We ran DFT (PBEsol) on ordered ScTe0.5Se0.5 (P-6m2) and found that its lowest ω_opt(Γ) (< 0 if imaginary) is 136.0 cm⁻¹, its phonon-limited basal-plane resistivity at room temperature is 50.21 μΩ cm, its phonon contribution to the c-axis resistivity at room temperature is 38.75 μΩ cm, its electron-phonon mass enhancement parameter λ is 0.315 and its electronic MFP λ_e (T = 300 K) is 4.818 nm.
When MgCu4P2 (P42/mnm) is calculated with DFT (PBEsol), the N(E) within ~0.4 eV of E_F is 0.172 states/eV per atom.
When ScMo5 (Cmmm) is calculated with vdW-DF, the V/N is 17 Å3/atom.
We ran DFT (PBEsol) on NaKTe (F-43m) and found that its static relative permittivity is 7.
We ran hybrid DFT (HSE06) on TaTi5C6 (P-3m1) (remark: doubtful: it includes the strain energy of another functional's geometry) and found that its formation enthalpy is -1.0 eV per atom.
When Ru3IrGeSi3 (R3) is calculated with r2SCAN+rVV10, the V/N is 13 Å3/atom.
When Sn2Si3Ge3 (Cm) is calculated with GFN1-xTB (tight binding), the V/N is 25 Å3/atom.
When Zn3S2Te (I-4m2) is calculated with DFT (PBEsol), the electron band mass is 0.13 m_0.
When zinc(II) oxide (R3m) is calculated with DFT (r2SCAN), the computed minimum direct band gap is 1.184 eV. Measurements on ZnO (P63mc) find a band gap of 3.2 eV (bulk).
We ran DFT (PBEsol) on Al2BNP2 (Cm) and found that its V/N is 14 Å3/atom.
We ran HISS on BaMgCdGe2 (F222) and found that its N(E) within ~0.4 eV of E_F is 0.205 states/eV per atom and its ΔH_mix relative to BaMg2Ge2 (I4/mmm) and BaCd2Ge2 (I4/mmm) is -13.17 meV/atom.
We ran DFT (r2SCAN) on Si3N2O3 (Cmcm) (remark: doubtful: it relaxed to a cell whose proportions differ from the given one's by over 8%) and found that its lowest ω_opt(Γ) (< 0 if imaginary) is 130.7 cm⁻¹, its average electronic part of the relative permittivity is 3.694 and its isotropically averaged refractive index n(λ → ∞) is 1.922.
When gallium(III) arsenide (P42/mnm) (+1.2% biaxial strain in the (001) plane) is calculated with GFN1-xTB (tight binding), the V/N is 26 Å3/atom. In the lab, unstrained GaAs (F-43m) shows a volume of 22.59 Å³/atom (diffraction).
We ran DFT (PBEsol) on ordered BaSi0.25Ge0.75O3 (P1) and found that its bulk modulus B_0 is 56 GPa.
When alpha-quartz germanium oxide (P3121) is calculated with r2SCAN-L, the V/N is 13 Å3/atom. Experiment gives it a volume of 13.54 Å³/atom (298 K, diffraction).
We ran DFT (r2SCAN) on Ba4C3F (Pm-3m) and found that its crystal density is 5.154 g/cc, its mean nearest-neighbour distance is 2.898 angstrom, its lattice parameter a is 5.796 angstrom and its mean distance between the carbon site and the 6 closest atoms is 2.898 angstrom.
When PdNiGa2 (P4/mmm) is calculated with DFT (r2SCAN), the N(E) within ~0.2 eV of E_F is 0.395 states/eV per atom, the mean carrier speed at the Fermi energy is 7.348 10⁵ m/s, the free-carrier plasma energy averaged over all directions is 7.072 eV, the bare in-plane plasma frequency ω_p,ab is 7.128 eV, the intraband plasma frequency ω_p (E ∥ c) is 6.960 eV and the orientation-averaged ρλ product is 8.183 10⁻¹⁶ Ω m².
We ran HISS on Al6PAs4Sb (P3m1) and found that its electron band mass is 0.37 m_0.
When MgTiRuIr (F-43m) (+2% biaxial strain in the (111) plane, other dimensions held) is calculated with DFT (PBEsol), the N(E) within ~0.2 eV of E_F is 0.732 states/eV per atom, the mean carrier speed at the Fermi energy is 4.288 10⁵ m/s, the strain energy per atom is 15.48 meV/atom and the mean biaxial stress (tension positive) is 8.222 GPa.
When HfTiPd (P4/nmm) is calculated with MACE-MPA-0 (machine-learned potential) (remark: without LO-TO splitting), the top zone-centre optical mode is 274 cm⁻¹.
We ran DFT (LDA) on Ti3PtCo2 (P4/mmm) and found that its N(E) within ~0.2 eV of E_F is 1.310 states/eV per atom and its largest single-site spin moment (m_max) is 0.000 Bohr magnetons.
We ran DFT (r2SCAN) on plutonium(III) chloride (P63/m) (+1.5% biaxial strain in the (0001) plane) and found that its net magnetic moment μ is 1.2 μ_B/atom.
We ran DFT (r2SCAN) on Ag3Te2 (P-3m1) and found that its ρλ figure of merit for c-axis transport is 28.06 10⁻¹⁶ Ω m².
When Sn2AsS (R-3m) is calculated with optB86b-vdW (remark: doubtful), the mean carrier speed at the Fermi energy is 6.731 10⁵ m/s.
When NbNiGe (P4/nmm) is calculated with SOGGA, the computed bandgap is 0.0 eV.
We ran hybrid DFT (HSE06) on Ba2MgO3 (P-3m1) and found that its formation enthalpy is -2.4 eV per atom.
We ran hybrid DFT (HSE06) on MgBeGeSiAs4 (I-4) and found that its lowest ω_opt(Γ) (< 0 if imaginary) is 95.06 cm⁻¹.
We ran DFT (LDA) on Mg2Zn3S4Se (R3m) and found that its electron band mass is 0.16 m_0.
We ran G0W0+BSE on Sr2Hf3O8 (C2/m) (at 3 GPa) and found that its E_b (lowest direct exciton) is 0.925 eV, its optical gap (lowest bright exciton) is 6.063 eV and its refractive index at 589 nm including excitonic effects is 1.935.
We ran DFT (r2SCAN) on Co3Ga2Ge (Cmmm) (+3.6% shear strain between [100] and [001]) and found that its mean nearest-neighbour distance is 2.427 angstrom, its shortest center-to-vertex distance in the Co coordination polyhedron is 2.417 angstrom and its longest Co–X distance (X = first-shell neighbor) is 2.971 angstrom.
We ran DFT (PBEsol) on CsRbLi4Br6 (C2/m) and found that its formation enthalpy is -1.7 eV per atom.
When SbNTe (P21/c) is calculated with HSE06+D3(BJ), the V/N is 32 Å3/atom.